Mg3Zn2O5 (R-3m, rhombohedral) by B3LYP+D3(BJ)-ATM => calculated Eg^dir 4.392 eV
Pt3NiGe2Si2 (Pm) by LDA (remark: doubtful: it includes the strain energy of another functional's geometry) => formation energy per atom -0.58 eV/atom
KTl2Bi (Fm-3m, cubic) by LAK => calculated band gap Eg 0.00 eV
cubic Li3Bi by PBE => mean atomic volume 19.0 A^3/atom
InGaAlN3 (P3m1, trigonal), +1.2% uniaxial deformation along [0001] by PET-MAD-S 1.6 (machine-learned potential) => strain energy per atom 1.640 meV atom⁻¹, axial stress under uniaxial loading (tensile positive) 3.587 GPa
cubic CsPbF3 (Pm-3m, cubic), +0.75% uniaxial deformation along [001] by PET-MAD-S 1.6 (machine-learned potential) => mean atomic volume 22.7 A^3/atom; vs lab value: unstrained CsPbF3 (Pm-3m): volume = 21.77 Å³/atom (diffraction)
CoPt3GeSi3 (Pm, monoclinic), +1.5% uniaxial deformation along [100] by PBE => density of electronic states g(E) within roughly 0.2 eV on either side of the Fermi level 0.302 states/eV per atom, strain energy per atom 1.787 meV atom⁻¹, axial stress under uniaxial loading (tensile positive) 2.465 GPa
GePbCSn (P-4m2) by PBE => density of electronic states g(E) within roughly 0.2 eV on either side of the Fermi level 0.220 states/eV per atom
PbSnSSe (Pmm2, orthorhombic), under +1.5% shear between [010] and [100] by r2SCAN => lowest ω_opt(Γ) (< 0 if imaginary) -37.00 cm^-1
CoPd (P3m1, trigonal) by PBEsol => magnetic moment 1.09 Bohr magnetons per atom; vs lab value: CoPd (alloy, Fm-3m): saturation moment per atom = 1.165 μB (magnetic induction)
Sr2MnVO6 (Fm-3m, cubic) by CHGNet 0.3.0 (machine-learned potential) (remark: without LO-TO splitting) => maximum zone-center phonon frequency (no LO-TO splitting) 621 cm^-1
CdZn2S3 (P3m1), -3% uniaxial strain along [11-20] by Stillinger-Weber (force field) => mean atomic volume 21.1 A^3/atom
Y2InN3 (P-3m1, trigonal), lattice fixed to that of Sc2InN3 by PET-MAD-S 1.6 (machine-learned potential) => bulk elastic modulus 319 GPa
Na2GeO3 (Cmc21, orthorhombic), (001) in-plane biaxial strain of -1.5% by GLLB-SC (remark: doubtful) => mh* (harmonic average over directions) 4.174 m₀
NbGa3 (I4/mmm, tetragonal) by PBEsol => lowest ω_opt(Γ) (< 0 if imaginary) 89.05 cm^-1
VSiC2 (P3m1, trigonal) by r2SCAN => mean atomic volume 10.8 A^3/atom
PtS2 (P-3m1, trigonal) by PBE+D3(BJ) => mean atomic volume 17.3 A^3/atom; vs lab value: volume = 18.26 Å³/atom (diffraction)
Hg3S2Se (I-4m2, tetragonal) by PBE+D3(BJ) => lowest ω_opt(Γ) (< 0 if imaginary) 16.10 cm^-1
Cs2InBiCl6 (P4/mmm, tetragonal), under +3% shear between [110] and [001] by LDA (remark: doubtful) => density of electronic states g(E) within roughly 0.2 eV on either side of the Fermi level 0.163 states/eV per atom
Pb2ZrTiO6 (I4mm), +2% biaxial strain in the (100) plane, other dimensions held by PET-OMAD-S (machine-learned potential) => strain energy per atom 8.092 meV atom⁻¹, mean in-plane stress (negative in compression) 4.533 GPa
GeSSe (I212121) by MACE-MPA-0 (machine-learned potential) => lowest ω_opt(Γ) (< 0 if imaginary) 42.52 cm^-1
cubic SrVO3 (Pm-3m) by r2SCAN => magnetic moment 0.20 Bohr magnetons per atom
ThBi2 (P4/nmm, tetragonal), pressure: 2 GPa by PET-OMat-S (machine-learned potential) (remark: without LO-TO splitting) => maximum zone-center phonon frequency (no LO-TO splitting) 115 cm^-1
LiYCrO4 (P21/c, monoclinic) by PBE+U => unit cell dimension a 5.708 Å, lattice parameter b 6.173 Å, c lattice constant 11.25 Å, β angle of the conventional unit cell 113.5 degrees